Simulation summary

The (0001) surface of MoPb2 (P6222) (15.1 Å film) was studied in PBEsol0, where its computed band gap equals 0.00 eV.
Within HSE06@PBE, the (001) facet of perovskite barium zirconium sulfide (Pnma) (10.4 Å thick film) is found to have a computed band gap of 2.11 eV. Measurements on bulk BaZrS3 (orthorhombic perovskite, Pnma) find a band gap of 1.96 eV (single crystal, 80 K, photoluminescence).
The (11-20) surface of GaAl2PAs2 (P3m1) (5.9 Å film) was studied in GGA-PBEsol, where its computed band gap equals 0.27 eV.
The (11-20) surface of Sn2SSe (R-3m) (4.1 Å film) was studied in HSE, where its computed band gap equals 1.80 eV.
Within LDA, the (110) surface of Ba2AgSb (Fm-3m) (11.6 Å film) (remark: doubtful: the gap is so narrow that the bands may be crossed or inverted) is found to have a computed band gap of 0.08 eV.
Within RPBE, the (100) facet of H4 K2 Pt1 (I4/mmm) (14.2 Å thick film) is found to have a computed band gap of 2.66 eV.
Within GGA-PBEsol, the (112̄0) facet of Cd1 Se1 Te1 Zn1 (R3m) (8.6 Å thick film) is found to have a computed band gap of 1.48 eV.
Co2 Nb1 Sb2 Sc1 (R3m) was studied in LDA, where its computed band gap equals 0.94 eV.
F8 Mn3 Zn1 (P2/m) was studied in GGA-PBE (remark: doubtful), where its computed band gap equals 0.95 eV.
Within WC, Mo1 Si6 W2 (Immm) is found to have a computed band gap of 0.00 eV.
Within GGA-PBEsol, the (112̄0) facet of C4 Si3 Ti1 (P3m1) (4.7 Å thick film) is found to have a computed band gap of 0.00 eV.
Within HSE06@PBE, ordered Ge₀.₅Si₀.₅O₂ (C2) is found to have a computed band gap of 6.18 eV.
The (0001) facet of In1 O3 Sc1 (R3̄) (9.5 Å thick film) was studied in HSE, where its computed band gap equals 4.69 eV.
The (100) facet of Ni1 Ru1 Si4 (C2/m) (12.5 Å thick film) was studied in GGA-PBE, where its computed band gap equals 0.00 eV.
Within GW (G0W0@PBE), potassium bromide (Pm3̄m) is found to have a computed band gap of 6.52 eV. Measurements on KBr (rock salt, Fm-3m) find a band gap of 7.4 eV (mostly low-temperature values).
A sheet of BiSb3O2S4 was studied in HSE06+D3(BJ), where its computed band gap equals 2.60 eV.
A sheet of Hf2SnS3O3 was studied in RPBE, where its computed band gap equals 1.35 eV.
An isolated sheet of lead selenide (Cmcm) (1-layer-thick film) was studied in HSEsol, where its computed band gap equals 1.76 eV. In experiments on bulk PbSe (halite, Fm-3m), the band gap is 0.27 eV.
C5 Hf2 Ta3 (Immm) was studied in GGA-PBEsol, where its computed band gap equals 0.00 eV.
Within HSE, the (110) facet of chalcopyrite copper indium sulfide (7.9 Å thick film) is found to have a computed band gap of 1.67 eV. Experimentally, bulk CuInS2 (I-42d) has a band gap of 1.5 eV (optical absorption and thermoreflectance).
Pd1 Pt1 S2 Se2 (Pc) was studied in HSE06@PBE, where its computed band gap equals 0.81 eV.
Within GGA-PBEsol, the (010) facet of Mo3 N2 Ti1 (Imm2) (8.4 Å thick film) is found to have a computed band gap of 0.00 eV.
Within HSE06@PBE, an isolated sheet of Bi2 In1 S2 Sb1 Te4 (Pm) (number of layers: 3) is found to have a computed band gap of 0.72 eV.
The (110) facet of rutile magnesium fluoride (P4₂/mnm) (6.5 Å thick film) was studied in GGA-PBE, where its computed band gap equals 6.11 eV. Measurements on bulk MgF2 (P42/mnm) find a band gap of 12.0 eV.